First-principles data

We ran DFT (r2SCAN) on the Tb-Co-Ni compound Tb2Co2Ni15 in #166 and found that its mean atomic volume is 12 Å³/atom. When Ta2Mn3Ir in P63/mmc is calculated with DFT (r2SCAN), the mean atomic volume is 14 Å³/atom. We ran DFT (r2SCAN) on RuGe2 in Cmce and found that its mean atomic volume is 16 Å³/atom. We ran DFT (r2SCAN) on the Y-Mg-Ir compound YMgIr in #62 and found that its mean atomic volume is 20 Å³/atom. When CsAuSiS3 in C2/m is calculated with r2SCAN+rVV10, the mean atomic volume is 28 Å³/atom. When TiTe3 (titanium telluride) in #11 is calculated with r2SCAN+D4, the mean atomic volume is 28 Å³/atom. When AuGa15Se40 in P1 is calculated with r2SCAN+rVV10, the mean atomic volume is 26 Å³/atom. We ran DFT (r2SCAN) on Sr7Mg16CrO24 (strontium magnesium chromium oxide) in #8 and found that its mean atomic volume is 12 Å³/atom. When TiNb4C4 (titanium niobium carbide) in #87 is calculated with DFT (r2SCAN), the mean atomic volume is 12 Å³/atom. We ran PBE0 on SrCuHf7O16 (strontium copper hafnium oxide) in #1 and found that its mean atomic volume is 12 Å³/atom. We ran r2SCAN+rVV10 on the Li-Mg compound LiMg in #74 and found that its mean atomic volume is 20 Å³/atom. We ran DFT (r2SCAN) on the Sr-Pd-Cu compound SrPdCu in #74 and found that its mean atomic volume is 19 Å³/atom. We ran DFT (r2SCAN) on ordered ZnSe0.5S0.5 in #122 and found that its mean atomic volume is 21 Å³/atom. We ran hybrid DFT (HSE06) on O11 Pb1 Te5 in #15 and found that its mean atomic volume is 17 Å³/atom. We ran hybrid DFT (HSE06) on BaZrO3 (barium zirconium oxide) in #140 and found that its mean atomic volume is 15 Å³/atom. Experimentally, BaZrO3 (Pm-3m) has a volume of 14.73 Å³/atom (diffraction). When Co3Pt7 in C2/m is calculated with r2SCAN+rVV10, the mean atomic volume is 14 Å³/atom.